Computed values

Q: What does SevenNet-0 (machine-learned potential) give for Mg2CdHg2S2Te3 (space group Cm)?
A: The V/N is 31.2 A^3/atom.

Task: estimate the PET-MAD-S 1.6 (machine-learned potential) result for In5AlN4P2 (space group Cm).
Answer: V/N 17.4 A^3/atom

Task: estimate the r²SCAN result for KAgSb2S4 (space group C2).
Answer: V/N 27.6 A^3/atom

Q: What does MACE-MPA-0 (machine-learned potential) give for MgZnSnGeO6 (space group R3)?
A: The V/N is 11.0 A^3/atom.

Task: estimate the PET-OMAD-S (machine-learned potential) result for Pd2PtCo3O6 (space group C2/m).
Answer: V/N 10.1 A^3/atom

Q: What does PBEsol give for Pb3SSe2 (space group Immm)?
A: The V/N is 27.4 A^3/atom.

Task: estimate the PBE result for In2GaAlN4 (space group P3m1).
Answer: V/N 13.6 A^3/atom

Task: estimate the PBE result for ScGa2AlN4 (space group P-42m).
Answer: V/N 12.2 A^3/atom

Task: estimate the PBEsol result for GeSiAs2O (space group Cc).
Answer: V/N 20.4 A^3/atom

Q: What does MACE-MPA-0 (machine-learned potential) give for Co4AgPd3 (space group R-3m)?
A: The V/N is 13.7 A^3/atom.

Task: estimate the PBEsol result for Na4Pd3AuPb4 (space group C222).
Answer: V/N 22.4 A^3/atom

Task: estimate the r²SCAN+rVV10 result for InAlPBi (space group Cm).
Answer: V/N 28.4 A^3/atom

Q: What does PBE give for BSb (space group F-43m)?
A: The V/N is 18.3 A^3/atom.

Q: What does PET-OMat-S (machine-learned potential) give for half-Heusler MnPtSb?
A: The V/N is 20.1 A^3/atom.
Experimentally, MnPtSb (F-43m) has a volume of 19.81 Å³/atom (diffraction).

Q: What does vdW-DF-cx give for Pt2O2SeS (space group Pm)?
A: The V/N is 14.4 A^3/atom.

Q: What does PBEsol give for polar orthorhombic HfO2 (space group Pca2_1)?
A: The V/N is 10.9 A^3/atom.
Experiment gives HfO2 (P21/c) a volume of 11.53 Å³/atom (diffraction).

Task: estimate the PET-MAD-S 1.6+D3(BJ) (machine-learned potential) result for GaAl3Sb4 (space group R3m).
Answer: V/N 28.9 A^3/atom

Q: What does Stillinger-Weber (force field) give for Hg4Zn2S3Te3 (space group Pm)?
A: The V/N is 27.1 A^3/atom.

Task: estimate the PBE result for Li2AgAl (space group F-43m).
Answer: V/N 15.9 A^3/atom
When it is measured, the volume is 16.00 Å³/atom (diffraction).

Task: estimate the EAM (force field) result for θ-Al2Cu (space group I4/mcm).
Answer: V/N 14.7 A^3/atom
Experiment gives it a volume of 14.96 Å³/atom (diffraction).

Q: What does r²SCAN give for Sn2Si5C (space group P-42m)?
A: The V/N is 20.2 A^3/atom.

Task: estimate the PET-OMAD-S (machine-learned potential) result for Cd4S2TeSe (space group Pm).
Answer: V/N 27.8 A^3/atom

Q: What does PBEsol give for PbGeBi2Te5 (space group P1)?
A: The V/N is 33.0 A^3/atom.

Task: estimate the PBE result for ScCoSi (space group Fmmm).
Answer: V/N 14.7 A^3/atom